Compound & Space group & Functional & Volume [Å³ per atom] & experimental value \\
\hline
β-GaS & - & PET-MAD (a learned potential that was trained on r2SCAN), at its own relaxed structure and not DFT's & 22.2 & volume = 21.57 Å³/atom (diffraction) \\
Sn2P2Se6 & P21/c, No. 14 & vdW-DF-cx & 24.7 & volume = 25.25 Å³/atom (diffraction) \\